When indium phosphide (InP) is calculated with PBE, the density is 4.587 g/cm³, the mean distance to the nearest neighbour is 2.578 Å, the lattice constant a is 5.955 Å and the mean distance from the In site to its 4 nearest neighbours is 2.578 Å. When InP (F-43m) is measured, the density is 4.787 g/cm³ (300 K) and a = 5.869 Å (cubic).
When KYHf2O6 [Amm2] is calculated with PBEsol, the hole mass (harmonic mean over directions) is 1.568 m_e.
When TlRbH2 [P4/mmm] is calculated with PBE, the bulk modulus is 18 GPa.
We ran r²SCAN on Cd3Mg3S5Se [No. 156] and found that its electron effective mass is 0.24 electron masses.
We ran PBE on magnesium manganese fluoride (MgMnF4) [No. 65] (uniaxial [010] strain of +2%) and found that its largest spin moment on one atom is 4.481 μB, its energy relative to the unstrained cell is 1.628 meV/atom and its uniaxial stress, positive in tension is 2.645 GPa.
When magnesium mercury zinc telluride (MgHgZnTe3) [No. 156] (P3m1 atomic arrangement with 50% mixed pairs) is calculated with PBEsol+D3 (remark: doubtful: it includes the strain energy of another functional's geometry), the energy relative to the P3m1 order with 33% unlike pairs is 1.536 meV/atom.
We ran SevenNet-l3i5 (machine-learned potential) on lanthanum iron aluminum oxide (La2FeAlO6) [No. 148] (-1.5% (0001) biaxial strain) and found that its volume is 11.5 Å³ per atom.
When In2GaNAs2 [No. 44] (+1.6% (010) biaxial strain) is calculated with LDA, the density of states within about 0.2 eV of the Fermi level is 0.104 states/eV per atom, the energy relative to the unstrained cell is 4.626 meV/atom and the mean in-plane stress, positive in tension is 2.181 GPa.
When α-tin [No. 227] is calculated with r²SCAN, the density of states within about 0.2 eV of the Fermi level is 0.029 states/eV per atom, the shear modulus (Hill average) is 25.37 GPa, the Young's modulus (Hill average) is 63.73 GPa, the elastic constant C11 is 67.48 GPa, the elastic constant C12 is 31.56 GPa and the elastic constant C44 is 31.98 GPa. Experiment gives it a C11 of 69 GPa (inelastic neutron scattering), a C12 of 29 GPa (diamond) and a C44 of 36.2 GPa (inelastic neutron scattering). Experiment gives Sn (I41/amd) a shear modulus of 20 GPa and a Young's modulus of 50 GPa (293 K, annealed).
We ran PBEsol on an isolated sheet of In2Ga2SSe3 (remark: doubtful) and found that its electron affinity is 4.24 eV.
When Ga4SeS3 [Pm] is calculated with r²SCAN, the volume is 23.6 Å³ per atom.
We ran PBE on Cs2AgLaCl6 [Fm-3m] and found that its Poisson's ratio (Hill average) is 0.372, its longitudinal speed of sound in a polycrystal is 2.910 km/s, its transverse speed of sound in a polycrystal is 1.314 km/s and its elastic Debye temperature is 136.1 K.
When lithium manganese iron oxide (Li14MnFeO9) [No. 1] is calculated with PBE+U, the magnetic moment is 0.36 μB per atom.
When monoclinic hafnium oxide [No. 14] is calculated with PET-OMAD-S (machine-learned potential), the volume is 11.3 Å³ per atom. In experiments on HfO2 (P21/c), the volume is 11.53 Å³/atom (diffraction).
We ran PBEsol on 4H-barium ruthenate [No. 194] (+2% (0001) biaxial strain) (remark: doubtful) and found that its density of states within about 0.4 eV of the Fermi level is 0.609 states/eV per atom and its energy relative to the unstrained cell is 8.003 meV/atom.
When lanthanum manganese aluminum sulfide (La2MnAlS6) [No. 123] is calculated with PBEsol, the volume is 19.4 Å³ per atom.